{"formula": "Sc7Ge2Te2", "sg": "Imm2", "xc": "PBEsol", "net moment [μB/atom]": 0.00}
{"formula": "murdochite-type Ni6MnO8", "sg": "Fm-3m", "case": "start: r²SCAN", "xc": "DFT (r2SCAN)", "band gap of the r2SCAN run from which G0W0 starts [eV]": 1.91}
{"formula": "K2Mn2Si3O9", "sg": "Pc", "xc": "r2SCAN", "net moment [μB/atom]": 0.00}
{"formula": "Ni4Ir3", "sg": "I4/mmm", "xc": "r2SCAN", "shear modulus [GPa]": 135, "Young's modulus [GPa]": 345}
{"formula": "Cu3AsTe4", "sg": "I-42m", "xc": "r2SCAN+rVV10", "shear modulus [GPa]": 22, "Young's modulus [GPa]": 59}
{"formula": "KAg2Cl3", "sg": "Immm", "xc": "r2SCAN+rVV10", "net moment [μB/atom]": 0.00}
{"formula": "Fe11Si5", "sg": "Pm-3m", "xc": "OFR2", "net moment [μB/atom]": 0.77}
{"formula": "DyMgSn", "sg": "I4/mmm", "xc": "r2SCAN+rVV10", "bulk modulus [GPa]": 64}
{"formula": "Li7Nb12O24", "sg": "P-1", "xc": "r2SCAN", "energy of formation [eV/atom]": -2.60}
{"formula": "KNaSe3", "sg": "Cmc2_1", "xc": "r2SCAN", "density [g/cm³]": 3.38, "energy above competing phases [meV/atom]": 19, "cohesive energy [eV/atom]": 2.77}
{"formula": "MoMnB3", "sg": "Cmcm", "xc": "r2SCAN", "volume [Å³/atom]": 8.9}
{"formula": "Mg2TeO5", "sg": "C2/c", "case": "(100)-oriented surface", "xc": "r2SCAN", "ionization energy [eV]": 6.96}
{"formula": "Bi3O2S3", "sg": "I4/mmm", "xc": "G0W0 from HSE06 with spin-orbit coupling", "inversion energy by G0W0 (negative if inverted) [eV]": 0.68, "margin of the class by G0W0 [eV]": 0.68}
{"formula": "Y2MgO", "sg": "R-3m", "xc": "PBEsol", "shear modulus [GPa]": 38.1, "Young's modulus [GPa]": 96}
{"formula": "ordered AuI1.5Br0.5", "sg": "P-1", "xc": "a photovoltaic cell's simulation (drift-diffusion, with HSE06's gap and AMSET on r2SCAN's bands)", "cell efficiency under the laser at 638 nm [%]": 11.7, "fill factor under the laser at 638 nm [%]": 66, "short-circuit current per watt under the laser at 638 nm [mA/W]": 513, "open-circuit voltage under the laser at 638 nm [V]": 0.35}
{"formula": "Zr3ZnN", "sg": "Cmcm", "xc": "r2SCAN", "energy of formation [eV/atom]": -1.02}
{"formula": "ordered LiTe0.5S1.5", "sg": "P2_1/c", "xc": "r2SCAN+rVV10", "density [g/cm³]": 3.28, "energy above competing phases [meV/atom]": -55, "cohesive energy [eV/atom]": 3.29}
{"formula": "ScSe5", "sg": "Cmcm", "xc": "r2SCAN", "energy of formation [eV/atom]": -0.69}
{"formula": "BaPt3Si", "sg": "P4mm", "case": "(112)-oriented surface", "xc": "r2SCAN", "surface energy [J/m2]": 1.09}
{"formula": "chalcopyrite ZnSiAs2", "xc": "r2SCAN+rVV10", "density [g/cm³]": 4.75, "energy above competing phases [meV/atom]": -111, "cohesive energy [eV/atom]": 3.42, "experiment": "density 4.7 g/cm³ (chalcopyrite)"}
{"formula": "Ru4Al3Ge", "sg": "Pmmm", "xc": "r2SCAN", "density [g/cm³]": 8.72, "energy above competing phases [meV/atom]": 1, "cohesive energy [eV/atom]": 5.61, "states at Fermi level [per eV per atom]": 0.67}
{"formula": "TlTaS3", "sg": "Pnma", "xc": "HSE06, with r2SCAN's spin-orbit correction", "calculated band gap in the cell [eV]": 0.73, "experiment": "optical gap 0.78 eV (at an unstated temperature)"}
{"formula": "V3C", "sg": "Cmcm", "case": "(131)-oriented surface", "xc": "r2SCAN", "work function [eV]": 3.84}
{"formula": "CaZnSn", "sg": "P6_3/mmc", "xc": "r2SCAN", "net moment [μB/atom]": 0.00}